First-principles data

In5GaSb3As3 (Cm)
functional: DFT-LDA
formation energy: -0.1 eV per atom

IrW (Cmmm, orthorhombic)
functional: MGGAC
density of states within about 0.2 eV of the Fermi level: 0.707 states/eV per atom
mean Fermi velocity: 4.068 10⁵ m/s

SnIn2As (P63/mmc, hexagonal)
functional: optPBE-vdW
density of states within about 0.2 eV of the Fermi level: 0.473 states/eV per atom

LaCrO4 (I41/a)
functional: BEEF-vdW
net magnetic moment: 0.2 μB per atom

SrPtSn (P213), on the lattice of SrPtGe
functional: DFT (PBEsol)
density of states within about 0.4 eV of the Fermi level: 0.372 states/eV per atom

BaSrTi2O6 (Pmm2)
functional: HSEsol
theoretical smallest direct gap: 3.585 eV
lab value: BaSrTi2O6 (alloy, Pm-3m): smallest direct gap 3.96 eV (film, optical transmittance)

Hg2Zn3Se4Te (R3m), at 6 GPa
functional: SOGGA
volume: 24 Å³ per atom

Al4NiRh3 (P4/mmm, tetragonal)
functional: AM05
volume: 13 Å³ per atom

ScP (P-6m2, hexagonal), under uniaxial strain of -1.5% in the [11-20] direction
functional: mTASK
density of states within about 0.2 eV of the Fermi level: 0.037 states/eV per atom

HgFe4Ta (F-43m, cubic)
functional: TPSS
net magnetic moment: 1.2 μB per atom

C7Cl9N (Fdd2)
functional: HSE06+D3(BJ)
remark: doubtful: it includes the strain energy of another functional's geometry
formation energy: -0.1 eV per atom

Ba2Lu2Se5 (Ima2)
functional: DFT (PBEsol)
hole mass (harmonic mean over directions): 0.391 m_e

AgBC4N4 (P-43m, cubic), under uniaxial strain of +1.6% in the [001] direction
functional: hybrid DFT (HSE06)
theoretical smallest direct gap: 6.152 eV
energy relative to the unstrained cell: 0.124 meV/atom
uniaxial stress, positive in tension: 0.111 GPa

LiZn2AlSe4 (I-4)
functional: hybrid DFT (HSE06)
lattice constant a: 5.666 Å
lattice constant c: 11.45 Å
density: 4.343 g/cm³
mean distance to the nearest neighbour: 2.433 Å

HgLaSbS (R-3m, rhombohedral)
functional: MACE-MPA-0 (machine-learned potential)
bulk modulus: 51 GPa

VMgS2 (C2/m, monoclinic)
functional: DFT (PBEsol)
remark: doubtful: differences from other cells or methods may come from unequal k-meshes, smearings or other settings
largest spin moment on one atom: 2.257 μB